Compound & Space group & Case & Theory & Remark & Calculated band gap [eV] & experiment \\
\hline
Mg2LaTe3F & P-6m2 & +2.4% biaxial strain in the (0001) plane & PBE0@PBE & - & 3.2 & - \\
barium yttrium zinc oxide Ba₂YZn₄O₈ & No. 65 & - & r2SCAN & - & 0.0 & - \\
potassium manganese sulfide KMnS₂ & No. 15 & +0.8% axial strain in the [100] direction & PBE & - & 0.2 & - \\
scandium indium nitride ScInN₂ & No. 166 & biaxially strained by +3.6% in the (0001) plane & GW (G0W0@PBEsol) & - & 2.4 & - \\
B2 RuAl & No. 221 & -1.5% axial strain in the [001] direction & LDA & - & 0.0 & unstrained RuAl (Pm-3m): band gap 0 eV (metallic, no gap) \\
Sc₂S₂Se & No. 164 & - & r²SCAN+rVV10 & - & 1.3 & - \\
Pb₂ZnSeTe₂ & No. 156 & - & optB88-vdW & - & 0.4 & - \\
lead zirconium hafnium oxide Pb₂ZrHfO₆ & No. 38 & - & HSE06 & - & 3.7 & - \\
ruthenium boride Ru₂B₃ & No. 194 & biaxially strained by +0.5% in the (0001) plane & PBEsol & - & 0.0 & - \\
V₂S₃Te & No. 44 & - & PBE+D3(BJ) & - & 0.0 & - \\
kesterite Ag2ZnGeS4 & I-4 & - & PBE0@PBE & - & 2.7 & Ag2ZnGeS4 (tetragonal, I-42m): band gap 2.5 eV \\
lithium indium iron oxide LiInFe₄O₈ & No. 216 & - & PBEsol & not the ground state & 0.0 & - \\
SnSiO₄ & No. 3 & - & WC & - & 2.2 & - \\
lead cadmium sulfide PbCdS₂ & No. 156 & constrained to the PbCdSe₂ lattice & revPBE & - & 1.3 & - \\
InCuOTe & No. 25 & at 1 GPa & RPBE+D3 & - & 0.0 & - \\
fcc Sb & No. 225 & - & rSCAN & - & 0.0 & Sb (amorphous): band gap 0.1 eV \\
lithium tantalum niobium oxide Li₂TaNbO₆ & No. 148 & - & WC & - & 2.9 & - \\
PdFePt₂Ni₄ intermetallic & No. 47 & - & LDA & - & 0.0 & - \\
Ca₄Cl₅F₃ & No. 215 & - & TPSS & - & 5.6 & - \\
In8SnSiO16 & P-1 & at 6 GPa & PBEsol & - & 1.2 & - \\
aluminum tantalum selenide AlTaSe₄ & No. 109 & - & PBEsol & - & 0.0 & - \\
cadmium mercury zinc sulfide Cd₂HgZnS₄ & No. 156 & biaxially strained by +1.6% in the (0001) plane & HSE06@PBE & - & 1.6 & - \\
hafnium titanium selenide HfTi₂Se₆ & - & free-standing 2D crystal, in-plane uniaxial ε = +1.2%, ⊥ shortest lattice translation & HSEsol & doubtful: the step to a band edge, which was taken from another method's bands, may not hold here & 0.2 & - \\
hafnium zirconium oxide HfZrO₄ & No. 7 & at 10 GPa & HSE03 & - & 5.7 & - \\
copper indium aluminum oxide Cu₃In₂AlO₆ & No. 12 & - & PBE & - & 0.8 & - \\
RbScF4 & P4/mbm & on the lattice of RbAlF4 & PBE0 & - & 9.7 & - \\
lanthanum lutetium aluminum oxide La₂LuAlO₆ & No. 12 & -1.2% axial strain in the [010] direction & r2SCAN & - & 4.3 & - \\
In2Al2S3Se & Pm & - & HSE06@PBE & - & 2.1 & - \\
SbGaPAs & No. 25 & - & PBE & - & 0.0 & - \\
HfSi₂O₆ & No. 21 & - & AM05+U & - & 5.2 & - \\
NbReSe₂Te₂ & No. 10 & - & r²SCAN+rVV10 & - & 0.0 & - \\
8H-SiC & P63mc & +0.5% uniaxial strain along [1-100] & HSE06@PBE & - & 2.7 & unstrained SiC (8H, P63mc): band gap 2.86 eV (indirect, exciton gap) \\